Simulation summary

Crystal & Symmetry & Method & Volume [Å³ per atom] & expt. \\
\hline
AuCsO & No. 139 & r²SCAN & 27.0 & volume = 26.54 Å³/atom (diffraction) \\
GaRhLi₂ & No. 216 & r²SCAN & 13.1 & volume = 13.72 Å³/atom (diffraction) \\
ordered MgTe₀.₇₅S₀.₂₅ & No. 38 & SOGGA & 31.3 & - \\
SnCd₂Cu₄SiS₂Se₆ & No. 8 & r²SCAN & 22.6 & - \\
RhLiNa₂H₆ & No. 225 & PBEsol & 9.3 & - \\
AuScBa & No. 129 & PBEsol & 28.8 & - \\
TiTaHf₂O₈ & No. 21 & r²SCAN & 13.3 & - \\
Ni₃PtFe₃Mn & No. 99 & r²SCAN & 12.2 & - \\
K₂RbFrBrCl₃ & No. 6 & PBEsol & 36.0 & - \\
CuGaTe2 & P3m1 & r²SCAN & 27.6 & - \\
CuCo₂Hf₃ & No. 123 & r²SCAN & 15.8 & - \\
CoRuMgGe & No. 216 & SevenNet-l3i5 (machine-learned potential) & 13.4 & - \\
Ta3As & I-4 & r²SCAN & 17.1 & Ta3As (C2/c): volume = 17.00 Å³/atom (diffraction) \\
NbCa₅O₆ & No. 12 & SevenNet-0 (machine-learned potential) & 13.4 & - \\
LiBC & P-6m2 & PBEsol & 7.6 & - \\
Pb₆SeS₂Br₆ & No. 12 & r²SCAN+rVV10 & 31.8 & - \\